How well do first-principles methods describe BaNiGe (Pnma)?

Volume
- measured: 25.03 Å³/atom (293 K, diffraction)
- calculated, GAM: 28.15 Å³/atom
- calculated, PET-MAD-S 1.6 (machine-learned potential): 25.45 Å³/atom
- calculated, vdW-DF2: 27.54 Å³/atom
- calculated, DFT (PBE): 25.35 Å³/atom
- calculated, DFT (r2SCAN): 25.22 Å³/atom
- calculated, DFT-LDA: 23.21 Å³/atom
- calculated, DFT (PBEsol): 24.09 Å³/atom
- calculated, SevenNet-0 (machine-learned potential): 25.74 Å³/atom
- calculated, r²SCAN+rVV10: 24.72 Å³/atom
- calculated, r²SCAN+SOC: 25.21 Å³/atom